Simulation summary

At the PET-MAD, Reuss's bound at 300 K, on a structure that the potential relaxed and DFT didn't level, carobbiite (potassium fluoride) shows a K0 of 32 GPa. When it is measured, the bulk modulus is 30.5 GPa (NaCl structure, 298 K, adiabatic). At the r2SCAN+rVV10, Reuss's bound, as under hydrostatic pressure level, alpha-As2Te3 (space group C2/m) shows a K0 of 23 GPa. Experiment gives it a bulk modulus of 24 GPa (powder, high-pressure X-ray diffraction). At the vdW-DF-cx level, FeAl (space group Pm-3m) shows a K0 of 187 GPa. In experiments on it, the bulk modulus is 138 GPa (298 K, isothermal). According to optB86b-vdW, Reuss's bound, as under hydrostatic pressure, orthorhombic cesium tetrachloromercurate (Cs2HgCl4) (space group Pnma) has a K0 of 12 GPa. According to vdW-DF3-opt2, B2 ruthenium aluminide has a K0 of 213 GPa. Experimentally, it has a bulk modulus of 208 GPa (polycrystal, experimental column of Table 8). At the HSE06+D3 level, sillenite-type Bi12GeO20 shows a K0 of 69 GPa. Experimentally, it has a bulk modulus of 63 GPa (powder, synchrotron X-ray diffraction under pressure). At the LDA level, nickelphosphide (trinickel phosphide) shows a K0 of 249 GPa. Measurements on it find a bulk modulus of 195 GPa (schreibersite, 298 K, isothermal, 3rd-order Birch-Murnaghan fit, powder and single-crystal data combined, synchrotron XRD compression). At the HSE level, CuSiO3·H2O (space group R-3) shows a K0 of 98 GPa. At the r²SCAN level, Na (space group Im-3m) shows a K0 of 8 GPa. As measured, it has a bulk modulus of 6.8 GPa (bcc, 298 K). At the vdW-DF3-opt2 level, delafossite PdCrO2 shows a K0 of 177 GPa. At the r2SCAN, Reuss's bound at 300 K level, chrysoberyl (beryllium aluminate) shows a K0 of 226 GPa. In the lab, BeAl2O4 (Pnma) shows a bulk modulus of 242 GPa (high-pressure X-ray diffraction). At the PBE+D3 level, monoclinic zirconia shows a K0 of 172 GPa. Experiment gives it a bulk modulus of 210 GPa (ZrO2 type, 7-coordinated). At the r2SCAN, Reuss's bound at 300 K level, YAlO3 (space group Pnma) shows a K0 of 201 GPa. In the lab, it shows a bulk modulus of 192 GPa (GdFeO3-type perovskite, isothermal, from high-pressure compression). According to HSEsol, ErVO4 (space group I41/amd) has a K0 of 157 GPa. In experiments on ErVO4 (I41/amd), the bulk modulus is 134 GPa (single crystal, single-crystal XRD in helium). At the AM05 level, ThMn12-type titanium beryllide shows a K0 of 128 GPa. Experimentally, it has a bulk modulus of 123 GPa. According to BEEF-vdW, orthorhombic molybdenum borocarbide (Mo2BC) (space group Cmcm) has a K0 of 313 GPa. According to r2SCANh, Reuss's bound, as under hydrostatic pressure, diopside (CaMgSi2O6) (space group C2/c) has a K0 of 114 GPa. As measured, it has a bulk modulus of 111.2 GPa (diopside). At the HSEsol level, alpha-magnesium bismuthide (space group P-3m1) shows a K0 of 43 GPa. Experimentally, it has a bulk modulus of 38.4 GPa (resonant ultrasound spectroscopy). At the RPBE level, B1 calcium telluride shows a K0 of 34 GPa. As measured, it has a bulk modulus of 41.8 GPa (rocksalt). According to MS2, rock-salt YS (space group Fm-3m) has a K0 of 101 GPa. When it is measured, the bulk modulus is 93 GPa (powder, high-pressure energy-dispersive XRD). According to LDA, periclase (magnesium oxide) has a K0 of 173 GPa. In experiments on it, the bulk modulus is 161.6 GPa (rocksalt, single crystal, ultrasonic resonance). At the vdW-DF2 level, chalcopyrite zinc tin phosphide shows a K0 of 52 GPa. Measurements on it find a bulk modulus of 69.4 GPa (chalcopyrite, 298 K). According to PBEsol, Reuss's bound at 300 K, on the crystal relaxed again in that, monoclinic lead chromate (PbCrO4) (space group P2_1/c) has a K0 of 37 GPa. Experimentally, it has a bulk modulus of 57 GPa (powder, 295 K, X-ray diffraction in a diamond cell). According to AM05, cubic strontium germanate has a K0 of 175 GPa. Measurements on it find a bulk modulus of 203 GPa (powder, synchrotron X-ray diffraction at 22-55 GPa). According to vdW-DF3-opt2, CuAl2-type Zr2Ni has a K0 of 127 GPa. Experimentally, it has a bulk modulus of 119 GPa (CuAl2 type (C16), extrapolated to 0 K). At the PBE+D3 level, PbHfO3 (space group Pbam) shows a K0 of 129 GPa. In the lab, it shows a bulk modulus of 142 GPa (orthorhombic perovskite). At the r2SCAN+D3 level, monoclinic hexavanadium tridecaoxide (V6O13) (space group C2/m) shows a K0 of 190 GPa. At the revPBE level, 3C-silicon carbide (space group F-43m) shows a K0 of 207 GPa. As measured, it has a bulk modulus of 225 GPa (zinc blende (3C, beta), quoted earlier experiment). At the PET-MAD, Reuss's bound at 300 K, on a structure that the potential relaxed and DFT didn't level, cubic strontium fluoride shows a K0 of 69 GPa. Experiment gives it a bulk modulus of 70 GPa (cubic, 293 K, polycrystal average from single-crystal data). According to r2SCAN+D4, orthorhombic magnesium indium sulfide (MgIn2S4) (space group Imma) has a K0 of 76 GPa. According to optB88-vdW, pyrite-type ruthenium dioxide has a K0 of 287 GPa. In experiments on it, the bulk modulus is 399 GPa (cubic Pa-3). At the optB86b-vdW level, beta-gallium oxide shows a K0 of 163 GPa. In the lab, Ga2O3 (C2/m) shows a bulk modulus of 202 GPa (β).